First-principles data

Formula	Space group	System	Functional	Remark	Result	measured
tetragonal LaLuCu2O2Se2	P4mm, no. 99	As(Se) (site 2 of 2), site fraction 1/8	SOGGA11	doubtful: it includes the strain energy of another functional's geometry	substitution energy 1.15 eV	-
tetragonal BiTeS2O	P4/nmm, no. 129	neutral Te(Bi), 40-atom supercell	r2SCAN meta-GGA	-	mean outward shift of the defect site's first shell of neighbours -0.134 Å; largest shift of a host atom 0.145 Å	-
rhombohedral KLiNb2O6 (potassium lithium niobium oxide)	R3, no. 146	-	DFT (PBEsol)	-	density 3.635 g/cm³; mean distance to the nearest neighbour 1.980 Å; lattice constant a 5.301 Å; lattice constant c 18.46 Å; mean distance from Li to its 6 nearest neighbours 2.466 Å; mean distance from K to its 6 nearest neighbours 2.734 Å	-
Sr3CaMgIn3	R3m	-	PET-OMat-S (machine-learned potential)	-	shear modulus (Hill average) 13.01 GPa; Young's modulus (Hill average) 33.68 GPa; highest zone-centre vibration of the computed cell 162.1 cm⁻¹; energy of mixing from Sr4MgIn3 and Ca4MgIn3 in the R-3m structure 8.385 meV/atom; Poisson's ratio (Hill average) 0.294; longitudinal speed of sound in a polycrystal 3.256 km/s	-
tetragonal Ag2InGaTe4 (silver indium gallium telluride)	I-42m, no. 121	neutral V(Te), 32-atom supercell	HSE06 hybrid DFT	-	calculated widest gap near the Fermi level 0.807 eV; calculated gap between filled and empty levels 0.807 eV	AgGa0.5In0.5Te2 (alloy, I-42d): band gap = 1.16 eV (film, 295 K, optical absorption edge)
monoclinic Ti4CoBi2 intermetallic	C2/c, no. 15	neutral V(Ti), pure-element reservoirs, 28-atom supercell	DFT-LDA	doubtful: it includes the strain energy of another functional's geometry	formation energy 2.16 eV	-
orthorhombic RbAgZnS2 (rubidium silver zinc sulfide)	Cmme, no. 67	neutral V(Zn), pure-element reservoirs, 40-atom supercell	optB88-vdW	doubtful: it includes the strain energy of another functional's geometry	formation energy 3.40 eV	-
orthorhombic Ca3SiO	Imma, no. 74	Ti(Ca) (11-fold site), 16.7% Ti-doped	r2SCAN meta-GGA	-	net spin moment of the cell 2 μB; largest spin moment on one atom 1.216 μB	-